According to an optimally tuned hybrid with spin-orbit coupling, scheelite-type strontium molybdate (at the r²SCAN equilibrium geometry) has a computed min. direct gap of 6.11 eV.

According to optB86b-vdW, PtHg2 (space group P4/mmm) has an a of 4.764 Å and a lattice constant c of 2.962 Å. When it is measured, a = 4.68, c = 2.91 Å.

According to PBE, alpha-SrSiO3 (space group C2/c) has an a of 12.483 Å, a cell length b of 7.232 Å, a lattice constant c of 10.981 Å and a beta of 111.68 degrees. In experiments on it, a = 12.305, b = 7.129, c = 10.861 Å (single crystal, single-crystal diffraction, on the paper's own axes).

At the vdW-DF-cx level, NaCl-type sodium iodide shows an enthalpy of formation of -1.30 eV per atom. Measurements on it find a formation enthalpy of -287.8 kJ/mol (298 K).

At the optB86b-vdW level, daubréelite (iron chromium sulfide) shows a spin magnetic moment of Fe of 2.86 μ_B and a spin magnetic moment of Cr of 2.52 μ_B. In experiments on it, the ordered moment is 3.69 μB (for Fe, at 4 K, by neutron diffraction, on a powder) and the ordered moment is 2.64 μB (cubic spinel, for Cr, 4 K, neutron powder diffraction).

At the HSE06 level, YIG garnet (structure relaxed with r2SCAN+D3) (remark: on the structure from r²SCAN+D3, of the electrons alone, at long wavelengths) shows an optical index n of 2.15 and a Δn of 0.000. In the lab, Y3Fe5O12 (Ia-3d) shows a refractive index of 2.22 (single crystal, at 1153 nm).

At the optB86b-vdW level, perite PbBiO$_2$Cl shows a computed energy gap of 2.05 eV. As measured, PbBiO2Cl (Cmcm) has an optical gap of 2.45 eV (at an unstated temperature, by diffuse reflectance, on a powder).

According to AM05, LuNi (space group Pnma) has an enthalpy of formation of -0.45 eV per atom. Experimentally, it has a formation enthalpy of -95 kJ/mol, or -0.49 eV per atom (give or take 0.023, by high-temperature direct synthesis calorimetry).

According to PBE0, wurtz-stannite Cu$_2$CdSiS$_4$ has a computed energy gap of 3.03 eV. Experiment gives it a band gap of 2.45 eV (wurtz-stannite, 300 K, indirect).

At the r2SCANh level, BaV$_2$O$_6$·H$_2$O (space group P2$_1$2$_1$2$_1$) shows a B$_0$ of 34 GPa.

At the HSE06+D3 level, beta-strontium cyanamide shows an enthalpy of formation of -0.93 eV per atom. As measured, SrCN2 (phase not stated) has a formation enthalpy of -72.5 kcal/mol (298 K).

At the PBE0 level, magnetite (ferrosoferric oxide) (space group Fd$\bar{3}$m) shows an a of 8.413 Å. As measured, Fe3O4 (Fd-3m) has a = 8.39 Å (spinel, 293 K).

At the HSE06 level, PbVO$_3$Cl (space group Pnma) shows an average volume per atom of 17.2 Å^3/atom.

At the r2SCANh level, K$_2$CuGa$_3$Se$_6$ (space group C2/c) shows an average volume per atom of 26.3 Å^3/atom. Experiment gives it a volume of 26.18 Å³/atom (293 K, diffraction).

According to r2SCAN+rVV10, corrected for spin-orbit coupling, Mg$_3$Sb$_2$ (magnesium antimonide) (space group P$\bar{3}$m1) has an enthalpy of formation of -0.48 eV per atom. Experiment gives it a formation enthalpy of -300.1 kJ/mol.

At the HSE06 level, Bi12TiO20 (space group I23) shows a B$_0$ of 56 GPa.